r2SCAN gives Rh4CaLi2Ge2 in I4/mmm, no. 139 a cell volume per atom of 15.4 Å³ per atom.

r2SCAN predicts that RuThTe in F-43m, no. 216 has a cell volume per atom of 24.8 Å³ per atom.

r2SCAN+U+rVV10 gives LiFe2Cl5 in I41/amd a cell volume per atom of 24.2 Å³ per atom.

r2SCAN+U gives Mn2F3 in P-31m, no. 162 a cell volume per atom of 18.4 Å³ per atom.

r2SCAN+rVV10 gives TaAg2KS4 in Ama2, no. 40 a cell volume per atom of 26.6 Å³ per atom.

r2SCAN+rVV10 predicts that CsRuCl6 in R-3 has a cell volume per atom of 26.9 Å³ per atom.

r2SCAN predicts that Mn3CoBa5O11 in R3m, no. 160 has a cell volume per atom of 16.9 Å³ per atom.

r2SCAN+U gives OsFeMnCoO6 in R3, no. 146 a cell volume per atom of 10.6 Å³ per atom.

r2SCAN+U+rVV10 predicts that MnPO4 in C2/c, no. 15 has a cell volume per atom of 12.4 Å³ per atom.

r2SCAN predicts that NiY2N2 in I4/mmm, no. 139 has a cell volume per atom of 14.3 Å³ per atom.

r2SCAN+U predicts that Na2CrO3 in C2/c has a cell volume per atom of 12.7 Å³ per atom.

r2SCAN+rVV10 predicts that CoCa4O5 in R-3m, no. 166 has a cell volume per atom of 12.6 Å³ per atom.

r2SCAN gives Si3O4BrCl3 in C2, no. 5 a cell volume per atom of 26.1 Å³ per atom.

r2SCAN predicts that RuLaBa2O6 in R-3, no. 148 has a cell volume per atom of 15.7 Å³ per atom. Experiment gives RuLaBa2O6 (P-1) a volume of 15.59 Å³/atom (diffraction).

r2SCAN gives Si7H10 in R3, no. 146 a cell volume per atom of 17.8 Å³ per atom.

r2SCAN predicts that LaB3O6 in C2, no. 5 has a cell volume per atom of 10.2 Å³ per atom. Experimentally, LaB3O6 (C2/c) has a volume of 10.60 Å³/atom (diffraction).

r2SCAN gives CoS in F-43m, no. 216 (no spin) a cell volume per atom of 14.9 Å³ per atom. In experiments on CoS (P63/mmc), the volume is 12.66 Å³/atom (diffraction).

r2SCAN predicts that V2CrMgO6 in R3, no. 146 has a cell volume per atom of 9.8 Å³ per atom.

r2SCAN predicts that ZrGeF6 in R3, no. 146 has a cell volume per atom of 16.9 Å³ per atom.

r2SCAN gives VPSe3 in Cmc2_1, no. 36 a cell volume per atom of 23.6 Å³ per atom.

r2SCAN+rVV10 predicts that KRuI3 in P63/mmc has a cell volume per atom of 34.5 Å³ per atom.

r2SCAN+U gives TiOF in P2_1/c, no. 14 a cell volume per atom of 10.7 Å³ per atom.

HSE06 gives VTiRb2F6 in C2/m, no. 12 a cell volume per atom of 17.9 Å³ per atom.

r2SCAN gives OsCo2Si in F-43m, no. 216 a cell volume per atom of 11.8 Å³ per atom.

PBE predicts that MnYCaH6 in F-43m, no. 216 has a cell volume per atom of 9.4 Å³ per atom.

r2SCAN gives GdNa3Cl6 in R-3, no. 148 a cell volume per atom of 26.9 Å³ per atom.

r2SCAN gives BeLi2SiO4 in Pc, no. 7 a cell volume per atom of 8.8 Å³ per atom. Experiment gives it a volume of 8.88 Å³/atom (diffraction).

r2SCAN+U predicts that RbNiPO4 in Pna21 has a cell volume per atom of 14.8 Å³ per atom.

r2SCAN gives SnMn4K2Te3 in Amm2, no. 38 a cell volume per atom of 29.6 Å³ per atom.

r2SCAN+rVV10 gives Sn2Ti5S12 in C2/m, no. 12 a cell volume per atom of 21.8 Å³ per atom.

r2SCAN gives Ca3Si4 in P-3m1, no. 164 a cell volume per atom of 25.3 Å³ per atom.

r2SCAN gives antiperovskite TlSm3C a cell volume per atom of 25.7 Å³ per atom.